Simulation summary

Task: estimate the PBE result for Bi₃AsS₃ (space group R3m).
Answer: calculated E_g^dir 1.466 eV

Q: What does r²SCAN+rVV10 give for HfZr₂SiO₈ (space group Amm2)?
A: The average electron effective mass is 0.84 m_e.

Task: estimate the PBE result for silver chromium disulfide (space group R3m) (under uniaxial strain of +2% in the [0001] direction, other dimensions fixed).
Answer: magnetization M 0.75 Bohr magnetons per atom

Q: What does PBEsol give for hafnium(IV) silicate (space group F-43m) (remark: without LO-TO splitting)?
A: The highest phonon wavenumber at q = 0 (without LO–TO splitting) is 1071 cm^-1.
In experiments on HfSiO4 (I41/amd), the highest zone-centre phonon is 1022 cm⁻¹ (powder, Raman spectroscopy).

Task: estimate the PBE result for Rb₅MnGe₈ (space group R-3m).
Answer: a-axis length 6.884 Å and lattice parameter c 34.41 Å

Task: estimate the WC result for ordered ScIn₀.₅Ga₀.₅O₃ (space group P-3m1).
Answer: calculated electronic band gap 2.17 eV

Q: What does r²SCAN+D4 give for ordered Al₀.₅Ga₀.₅P₀.₇₅As₀.₂₅ (space group Pm) (under uniaxial strain of +1.6% in the [100] direction, other dimensions fixed)?
A: The calculated E_g^dir is 1.754 eV.

Task: estimate the PBE result for cubic Mn₃Ga (space group Fm-3m) (+3% uniaxial strain parallel to [110]).
Answer: density of electronic states g(E) within roughly 0.2 eV on either side of the Fermi level 0.834 states/eV per atom, average Fermi velocity 1.773 10⁵ m/s and largest single-site spin moment (m_max) 2.727 μ_B
Experimentally, unstrained Mn3Ga (D0_22, I4/mmm) has an ordered moment of 3.29 μB (for Mn, 2b site, total magnitude, tilted 21 deg from c-axis, neutron diffraction).

Q: What does r2SCAN give for Ti₃V₂N₅ (space group R-3m) (at 15 GPa)?
A: The V/N is 8.8 Å3/atom.

Q: What does SevenNet-0 (machine-learned potential) give for Ni₃Ir (space group Pmm2)?
A: The Hill-averaged shear modulus G_H is 70.43 GPa, the Young's modulus E in the Hill approximation is 192.8 GPa, the isotropic Poisson ratio (VRH) is 0.369, the longitudinal sound velocity v_l (polycrystalline) is 5.134 km s⁻¹, the transverse sound velocity v_t of the polycrystalline aggregate is 2.341 km s⁻¹ and the Θ_D (elastic) is 344.1 K.

Task: estimate the r2SCAN result for CaCuP (space group P6₃/mmc) (+3% uniaxial strain parallel to [0001]) (remark: without LO-TO splitting).
Answer: highest phonon wavenumber at q = 0 (without LO–TO splitting) 301 cm^-1

Task: estimate the SCAN result for VGe₃ (space group Pm-3n) (under uniaxial strain of +2.4% in the [111] direction, other dimensions fixed).
Answer: magnetization M 0.52 Bohr magnetons per atom

Q: What does PBEsol give for Pb₃F₅I (space group Cmc2₁) (at 3 GPa)?
A: The V/N is 18.5 Å3/atom.

Q: What does PBE give for IrAl₂ (space group P4/mmm) (+3% equibiaxial strain in (001))?
A: The a-axis length is 4.419 Å, the lattice parameter c is 2.787 Å, the volumetric mass density is 7.512 g/cm3, the ⟨d_NN⟩ is 2.612 Å, the d_min(Ir–first shell) is 2.612 Å and the distance from iridium to the furthest atom in its first coordination sphere is 2.787 Å.

Task: estimate the PBE result for VNbO₄ (space group Pmma) (+1.5% uniaxial strain parallel to [010]).
Answer: distance from vanadium to the furthest atom in its first coordination sphere 2.058 Å and average transverse strain -0.518 %

Q: What does PBEsol give for MgCd₅Se₃Te₃ (space group P3m1) (+1% uniaxial strain parallel to [0001])?
A: The V/N is 31.1 Å3/atom.

Q: What does r2SCAN give for Nb₃AsP₂ (space group Cm) (Cm-ordered, unlike-pair fraction 25%) (remark: doubtful: it includes the strain energy of another functional's geometry)?
A: The energy difference ΔE with respect to the Cm arrangement having 50% dissimilar-atom pairs is -3.057 meV atom⁻¹.

Q: What does PBE give for body-centered tetragonal indium metal?
A: The V/N is 27.4 Å3/atom.
In experiments on it, the volume is 25.49 Å³/atom (diffraction).

Q: What does LDA give for TiPt₄Te₆Se₄ (space group P3m1)?
A: The density of electronic states g(E) within roughly 0.4 eV on either side of the Fermi level is 0.395 states/eV per atom.

Q: What does r2SCAN give for a 2D sheet of ordered InTe₀.₅Se₀.₅ (remark: doubtful)?
A: The E_vac − E_CBM is 4.09 eV.

Q: What does r2SCAN give for TaNb4C5 (space group R-3m) (on the lattice of TaNb4N5)?
A: The density of electronic states g(E) within roughly 0.2 eV on either side of the Fermi level is 0.355 states/eV per atom.

Q: What does r2SCAN give for Fe₂CoNi (space group P4/mmm) (-0.5% equibiaxial strain in (001))?
A: The magnetization M is 2.21 Bohr magnetons per atom.

Task: estimate the PBEsol result for Pb₂SiSe₄ (space group P2₁/c) (-1.5% equibiaxial strain in (001)).
Answer: a-axis length 8.333 Å, length of lattice vector b 7.029 Å, lattice parameter c 13.75 Å, volumetric mass density 6.557 g/cm3, ⟨d_NN⟩ 2.470 Å and d_min(Se–first shell) 2.277 Å
Experiment gives Pb2SiSe4 (P21/c) a = 8.567, b = 7.074, c = 13.616 Å (diffraction, on the paper's own axes).

Q: What does AM05 give for VCoSi (space group F-43m)?
A: The average electron effective mass is 0.33 m_e.